Simulation summary

Crystal; Space group; Case; Method; Remark; Highest-frequency Γ mode without LO–TO splitting [cm^-1]; experimental value
Ba2GaNbO6; Fm-3m; -; r2SCAN+D3(BJ); without LO-TO splitting; 779; -
BaCu2GeS3Se; P1; -; r2SCAN; without LO-TO splitting; 383; -
NaVI3; P63/mmc; -; MACE-MPA-0 (machine-learned potential); "not the ground state; without LO-TO splitting"; 231; -
trigonal TaV2SiC4; P3m1; -2% biaxial strain in the (10-10) plane; PET-OMat-S (machine-learned potential); without LO-TO splitting; 753; -
L10 VRh; -; -; HSE06; without LO-TO splitting; 272; -
monoclinic Ag2BiAsO6; C2; -1.2% uniaxial strain along [100]; PET-OMat-S (machine-learned potential); without LO-TO splitting; 593; -
rhombohedral ZnS; R3m; +4.5% biaxial strain in the (0001) plane; PET-OMAD-S (machine-learned potential); without LO-TO splitting; 323; unstrained ZnS (F-43m): highest zone-centre phonon 276.9 cm⁻¹ (inelastic neutron scattering at room temperature)
TaW4Nb; Cmm2; -; MACE-MPA-0 (machine-learned potential); without LO-TO splitting; 195; -
tetragonal Sc3In2Al; P4/mmm; -; HSE06; without LO-TO splitting; 282; -
MgHg4SeTe4; Imm2; -; PET-OMat-S (machine-learned potential); without LO-TO splitting; 246; -
tetragonal SiS2; -; -0.8% biaxial strain in the (001) plane; PBEsol; without LO-TO splitting; 540; unstrained SiS2 (bulk chain structure of edge-sharing tetrahedra, Ibam): highest zone-centre phonon 630 cm⁻¹ (Raman)
cubic Li2IrSb; F-43m; -; PBEsol; without LO-TO splitting; 398; -
RbLaO2; R-3m; -; PET-OMAD-S (machine-learned potential); without LO-TO splitting; 393; -
tetragonal SrCo2As2; I4/mmm; -; PET-OMat-S (machine-learned potential); without LO-TO splitting; 268; -
GeSn9; R3m; +3% biaxial strain in the (0001) plane; r2SCAN; without LO-TO splitting; 206; -
rhombohedral BeCdHg3S5; R3m; -; PBEsol; without LO-TO splitting; 603; -
tetragonal InGaB2N4; I-42m; at 1.5 GPa; PBEsol; without LO-TO splitting; 902; -
rhombohedral LiSnAs; R-3m; -3% biaxial strain in the (10-10) plane, other dimensions held; PET-OMAD-S (machine-learned potential); without LO-TO splitting; 377; -
trigonal Be3Zn3S5Se; P3m1; -; r2SCAN; without LO-TO splitting; 628; -
monoclinic CuAgGa2Br8; C2; at 6 GPa; PBEsol; without LO-TO splitting; 288; -
tetragonal ScZrO; P4/nmm; -; PBEsol; without LO-TO splitting; 439; -
orthorhombic ordered Hg0.5Zn0.5S; Pna21; -1% biaxial strain in the (001) plane; HSE06; without LO-TO splitting; 325; -
tetragonal Fe4HfSi3; P4/mmm; -3% biaxial strain in the (001) plane; MACE-MPA-0 (machine-learned potential); without LO-TO splitting; 369; -
monoclinic CuAlSTe; Cc; +3% biaxial strain in the (001) plane; PBEsol; without LO-TO splitting; 398; -